Simulation summary

LaMnO3 (R-3) by DFT-PBEsol (remark: not the ground state) → density 6.930 g/cc, average nearest-neighbor distance ⟨dNN⟩ 2.016 Å, a 5.526 Å, lattice parameter c 13.15 Å, mean bond length between the Mn site and its 6 nearest neighbours 1.971 Å [measured: LaMnO3 (distorted perovskite, pseudocubic): density = 6.89 g/cm³ (calculated from crystal structure)]
dhcp Pd (P6_3/mmc, no. 194) by DFT-PBEsol → density 12.09 g/cc, average nearest-neighbor distance ⟨dNN⟩ 2.735 Å, a 2.735 Å, lattice parameter c 9.025 Å, mean bond length between the Pd site and its 12 nearest neighbours 2.745 Å [measured: Pd (Fm-3m): density = 12 g/cm³ (near STP)]
PbSn4Se5 (I4/mmm) by DFT-PBEsol → density 6.718 g/cc, average nearest-neighbor distance ⟨dNN⟩ 2.962 Å, a 4.222 Å, lattice parameter c 29.87 Å, mean bond length between the Se site and its 6 nearest neighbours 2.986 Å
HfPtSSe3 (P3m1, no. 156) by PBE+D3(BJ) → density 8.087 g/cc, average nearest-neighbor distance ⟨dNN⟩ 2.548 Å, a 3.690 Å, lattice parameter c 11.19 Å, mean bond length between the Hf site and its 6 nearest neighbours 2.610 Å
MoNb2N3 (P-3m1, no. 164) by DFT-r2SCAN → density 8.499 g/cc, average nearest-neighbor distance ⟨dNN⟩ 2.182 Å, a 3.108 Å, lattice parameter c 7.564 Å, mean bond length between the Mo site and its 6 nearest neighbours 2.200 Å
Sc5Si3 (P6_3/mcm, no. 193) by DFT-PBE → density 3.262 g/cc, average nearest-neighbor distance ⟨dNN⟩ 2.750 Å, a 7.897 Å, lattice parameter c 5.827 Å, mean bond length between the Si site and its 11 nearest neighbours 2.968 Å [measured: density = 3.3 g/cm³ (Mn5Si3 type), a = 7.861, c = 5.812 Å (Mn5Si3 type)]
Ni (Fm-3m, no. 225) by DFT-PBE → density 8.952 g/cc, average nearest-neighbor distance ⟨dNN⟩ 2.488 Å, a 3.518 Å, mean bond length between the Ni site and its 12 nearest neighbours 2.488 Å [measured: density = 8.9 g/cm³ (fcc, 298 K), a = 3.52 Å (fcc, 298 K)]
GaSc4InN6 (C2/m, no. 12) by DFT-PBEsol → density 5.555 g/cc, average nearest-neighbor distance ⟨dNN⟩ 2.187 Å, a 5.491 Å, b-axis length 9.427 Å, lattice parameter c 5.487 Å, angle between the a and c axes of the conventional cell 109.3 deg
Sr2ZrTiO6 (Amm2, no. 38), starting from the monoclinic Cm structure by DFT-PBE → density 5.010 g/cc, average nearest-neighbor distance ⟨dNN⟩ 2.079 Å, a 8.017 Å, b-axis length 5.789 Å, lattice parameter c 5.860 Å, minimum pair distance r_min around Ti sites 1.856 Å
KCaLuH6 (P-6m2, no. 187) by DFT-PBEsol → density 4.212 g/cc, average nearest-neighbor distance ⟨dNN⟩ 2.233 Å, a 5.838 Å, lattice parameter c 3.475 Å, mean bond length between the Ca site and its 6 nearest neighbours 2.230 Å
Pt2Al3 (P-3m1, no. 164) by DFT-PBE → density 9.606 g/cc, average nearest-neighbor distance ⟨dNN⟩ 2.531 Å, a 4.237 Å, lattice parameter c 5.238 Å, average distance from the Al site to the atoms in its nearest-neighbour shell 2.772 Å [measured: a = 4.209 Å (hexagonal); Pt2Al3 (phase not stated): density = 9.862 g/cm³ (phase stable below 1794 K, X-ray)]
Li4ZnGeO4 (C2/m, no. 12) by DFT-PBEsol → density 3.760 g/cc, average nearest-neighbor distance ⟨dNN⟩ 1.865 Å, a 12.19 Å, b-axis length 2.902 Å, lattice parameter c 5.910 Å, angle between the a and c axes of the conventional cell 103.9 deg
PtIrSi2 (Pm, no. 6) by DFT-r2SCAN → density 12.55 g/cc, average nearest-neighbor distance ⟨dNN⟩ 2.405 Å, a 8.132 Å, b-axis length 3.552 Å, lattice parameter c 8.171 Å, angle between the a and c axes of the conventional cell 96.00 deg
HfVS4 (C2/m), spins alternating (010) planes by PBE+D3(BJ) → density 5.221 g/cc, average nearest-neighbor distance ⟨dNN⟩ 2.412 Å
Ta2O5 (Pmmn, no. 59) by DFT-r2SCAN → density 7.558 g/cc, average nearest-neighbor distance ⟨dNN⟩ 1.919 Å, a 3.844 Å, b-axis length 13.04 Å, lattice parameter c 3.873 Å, minimum pair distance r_min around Ta sites 1.886 Å [measured: Ta2O5 (phase not stated): density = 8.2 g/cm³ (printed as specific gravity)]
PbZnSSe (Pmm2) by DFT-PBE → density 5.981 g/cc, average nearest-neighbor distance ⟨dNN⟩ 2.596 Å, a 4.141 Å, b-axis length 5.559 Å, lattice parameter c 4.627 Å, mean bond length between the Zn site and its 6 nearest neighbours 3.030 Å
Cd2SnSe3 (P-3m1, no. 164) by DFT-PBE → density 6.441 g/cc, average nearest-neighbor distance ⟨dNN⟩ 2.904 Å, a 4.142 Å, lattice parameter c 10.07 Å, mean bond length between the Cd site and its 6 nearest neighbours 2.885 Å
NaAg4As2 (R-3m, no. 166) by DFT-PBEsol → density 7.354 g/cc, average nearest-neighbor distance ⟨dNN⟩ 2.712 Å, a 4.459 Å, lattice parameter c 23.77 Å, mean bond length between the As site and its 10 nearest neighbours 2.904 Å
Fe4GeSi3 (R3, no. 146) by DFT (LDA) → density 7.304 g/cc, average nearest-neighbor distance ⟨dNN⟩ 2.267 Å, a 6.235 Å, lattice parameter c 7.703 Å, mean bond length between the Fe site and its 13 nearest neighbours 2.529 Å
TiNbAlC (P-3m1, no. 164), P-3m1 atomic arrangement with 17% mixed pairs by DFT-r2SCAN → density 5.260 g/cc, average nearest-neighbor distance ⟨dNN⟩ 2.322 Å, a 3.073 Å, lattice parameter c 27.75 Å
Mg3SnSe2Te2 (Pmmm, no. 47) by DFT-r2SCAN → density 4.958 g/cc, average nearest-neighbor distance ⟨dNN⟩ 2.872 Å, a 4.104 Å, b-axis length 5.976 Å, lattice parameter c 8.257 Å, mean bond length between the Mg site and its 6 nearest neighbours 2.913 Å
InGa3Al2P2As4 (P1, no. 1), P1 atomic arrangement with 43% mixed pairs by DFT-PBEsol → density 4.511 g/cc, average nearest-neighbor distance ⟨dNN⟩ 2.412 Å, a 6.939 Å, b-axis length 8.015 Å, lattice parameter c 10.58 Å
fluorite HfH2 by DFT-PBEsol → density 11.75 g/cc, average nearest-neighbor distance ⟨dNN⟩ 2.023 Å, a 4.672 Å, mean bond length between the Hf site and its 8 nearest neighbours 2.023 Å [measured: HfH2 (tetragonal, I4/mmm): density = 11.37 g/cm³ (298 K)]
rock-salt SnS (Fm-3m) by DFT-PBEsol → density 5.294 g/cc, average nearest-neighbor distance ⟨dNN⟩ 2.870 Å, a 5.740 Å, minimum pair distance r_min around Sn sites 2.870 Å [measured: a = 5.8 Å (diffraction); SnS (herzenbergite, Pnma): density = 5.22 g/cm³]